First-principles data

We ran HSE06 hybrid DFT on cubic RbBH4 (F-43m) and found that its unit cell dimension a is 6.988 angstrom. We ran DFT-LDA on SmScO3 (Pnma) and found that its elastic constant C33 is 308 GPa, its elastic constant C44 is 88.7 GPa and its elastic constant C66 is 110 GPa. When GdAg2 (I4/mmm) is calculated with vdW-DF2, the μ_spin(Gd) is 6.93 μB. Experiment gives BaDy2CuO5 (Pnma) a = 12.206, b = 5.673, c = 7.136 Å (diffraction, on the paper's own axes). We ran B3LYP on BaDy2CuO5 (Pnma) and found that its unit cell dimension a is 12.261 angstrom, its lattice parameter b is 5.707 angstrom and its c-axis length is 7.273 angstrom. When cementite (Fe3C) (Pnma) is calculated with r2SCANh, the μ_spin(Fe) is 2.78 μB. Experiment gives SrMoO4 (I41/a) a = 5.396, c = 12.023 Å (scheelite, 303 K, X-ray powder diffraction). When tetragonal SrMoO4 is calculated with HSE06 hybrid DFT, the unit cell dimension a is 5.423 angstrom and the c-axis length is 12.062 angstrom. We ran r2SCAN+U, with HSE06's ε∞ on GdFeO3 (Pnma) and found that its static relative permittivity is 26. As measured, Ga2Se3 (phase not stated) has a formation enthalpy of -406 kJ/mol. We ran PBE+D3 on β-Ga2Se3 (Cc) and found that its ΔE_f is -0.6 eV/atom. Measurements on YbSe (Fm-3m) find an optical gap of 1.5 eV (optical absorption). When rock-salt YbSe (Fm-3m) is calculated with rVV10, the calculated energy band gap is 0.0 eV. As measured, Nb3Au (Pm-3n) has a volume of 17.56 Å³/atom (diffraction). When Nb3Au (Pm-3n) is calculated with r2SCAN meta-GGA, the atomic volume is 18 Å³ per atom. Experimentally, FeCO3 (R-3c) has an ordered moment of 5 μB (calcite type, for Fe, neutron diffraction). We ran vdW-DF-cx on siderite (FeCO3) (R-3c) and found that its μ_spin(Fe) is 3.34 μB. In the lab, BaZrS3 (Pnma) shows a = 7.06, b = 9.981, c = 7.025 Å (on the paper's own axes). We ran r2SCANh on perovskite BaZrS3 and found that its unit cell dimension a is 7.121 angstrom, its lattice parameter b is 10.015 angstrom and its c-axis length is 7.029 angstrom. Measurements on Ir (Fm-3m) find a bulk modulus of 362 GPa. We ran AM05 on fcc Ir (Fm-3m) and found that its bulk modulus K is 395 GPa. Measurements on Y2Ti2O7 (Fd-3m) find a bulk modulus of 170.7 GPa (single crystal, resonant ultrasound spectroscopy). We ran B3LYP on pyrochlore Y2Ti2O7 and found that its bulk modulus K is 197 GPa. In experiments on CaMgSi2O6 (C2/c), the formation enthalpy is -3203 kJ/mol (C2/c, 298 K). When diopside (CaMgSi2O6) (C2/c) is calculated with rVV10, the ΔE_f is -3.1 eV/atom. We ran r2SCAN-L on EuGe2-type SrGe2 and found that its ΔE_f is -0.5 eV/atom.